formula  space group  system  functional  B0 [GPa]  observed
Ni4GaAs  Pmn21  no spin  DFT-r2SCAN  174  -
cubic LiCH3  #217  -  DFT-r2SCAN  19  -
hexagonal Ti4VS5  #187  spin-restricted  DFT-r2SCAN  153  -
tetragonal EuRu2Ge2  #139  -  DFT-r2SCAN  107  -
Mn2CuBe6  P-3m1  -  DFT-r2SCAN  117  -
KLi2SrAs2  P-3m1  no spin  DFT-r2SCAN  26  -
tetragonal CuO  #139  -  DFT-PBE  78  -
YCu2  P6/mmm  -  DFT-PBE  81  -
hexagonal NbCoB  #189  -  DFT-r2SCAN  264  -
tetragonal PaSi2  #141  spin-restricted  DFT-r2SCAN  140  -
K5Au4O8F  Pmmm  -  DFT-r2SCAN  57  -
orthorhombic Ba5In4Te4S7  #44  -  DFT-r2SCAN  34  -
tetragonal MgCo6P4  #139  -  DFT-r2SCAN  203  -
ferroelectric LiTaO3  R3c  -  DFT-PBE  120  bulk modulus = 125.9 GPa (single crystal, 298 K, constant E, Reuss value from measured single-crystal elastic constants)
cubic DyMg  #221  -  DFT-PBE  40  -
orthorhombic SrI2  #62  -  DFT-r2SCAN  19  -
B1 ZrC  -  -  DFT-r2SCAN  231  bulk modulus = 214.2 GPa (NaCl type (B1), 298 K, sample density 6.118 g/cm3)
thortveitite-type Y2Si2O7  -  -  DFT-r2SCAN  148  Y2Si2O7 (γ, P21/c): bulk modulus = 112 GPa (ceramic)
MgAl2O4 spinel  Fd-3m  -  DFT-PBE  181  bulk modulus = 197.4 GPa (293 K, resonant sphere technique)
hexagonal ThIrGa  #189  -  DFT-r2SCAN  141  -
cubic TaIrGe  #216  -  DFT-r2SCAN  216  -
cubic AuBeAl  #216  -  DFT-r2SCAN  116  -
Ho2Th2SiSe3  P4/mmm  -  DFT-r2SCAN  94  -
hexagonal GdBeB  #194  -  DFT-r2SCAN  106  -